DFT results

At the DFT-HSE06 level, intermetallic Mg5Hf3 (P4/mmm, no. 123) shows a calculated band gap of 0.0 eV.
According to DFT-r2SCAN, the (110) surface of MgYPt2 (P4/mmm) (4.9 Å film) has a calculated band gap of 0.0 eV.
At the DFT-HSE06 level, a (100) slab of tantalum gallium nitride Ta4Ga2N (Pbam, no. 55) (7.2 Å thick film) shows a calculated band gap of 0.0 eV.
At the DFT-PBEsol level, Na4In4AsP3 (P1, no. 1) shows a calculated band gap of 0.4 eV.
As measured, bulk CuGaTe2 (chalcopyrite, I-42d) has a band gap of 1.23 eV. According to DFT (LDA), copper gallium ditelluride (11-20) (P3m1, no. 156) (6.4 Å thick film) has a calculated band gap of 0.5 eV.
At the DFT-HSE06 level, a (10-10) slab of lanthanum bismuth selenide La3Bi2Se (P-3m1, no. 164) (3.9 Å thick film) shows a calculated band gap of 0.0 eV.
In the lab, bulk CdSnO3 (Pnma) shows a band gap of 3.0 eV (powder). At the DFT-HSE06 level, orthorhombic perovskite cadmium metastannate (100) (11.2 Å thick film) shows a calculated band gap of 2.5 eV.
At the DFT-HSE06 level, a (001) slab of titanium niobium silicide TiNbSi4 (C2/m, no. 12) (14.3 Å thick film) shows a calculated band gap of 0.0 eV.
At the HISS level, a (101) slab of lanthanum yttrium tin oxide La2Y4Sn3O2 (I4/mmm, no. 139) (9.1 Å thick film) shows a calculated band gap of 0.0 eV.
At the DFT-HSE06 level, a (001) film of Au2Ag3Zn6 (about 10 Å thick (on the ordered crystal's own axes)) shows a calculated band gap of 0.0 eV.
At the DFT-HSE06 level, intermetallic LaRh6In5 (Cmmm, no. 65) shows a calculated band gap of 0.0 eV.
At the optPBE-vdW level, a (010) slab of strontium magnesium tin nitride SrMg3SnN4 (Cm, no. 8) (3.4 Å thick film) shows a calculated band gap of 0.5 eV.
According to r²SCANh, hafnium molybdate (C2/m, no. 12) has a calculated band gap of 4.2 eV.
At the DFT-HSE06 level, intermetallic V3Mo3Al (001) (P-1, no. 2) (11.4 Å thick film) shows a calculated band gap of 0.0 eV.
According to PBEsol+DMFT, intermetallic Ta2NbW3 (010) (Cmmm, no. 65) (6.8 Å thick film) has a calculated band gap of 0.0 eV.
At the HSE06@PBE level, a (11-20) slab of magnesium sulfide MgS2 (R-3m, no. 166) (5.9 Å thick film) shows a calculated band gap of 2.1 eV.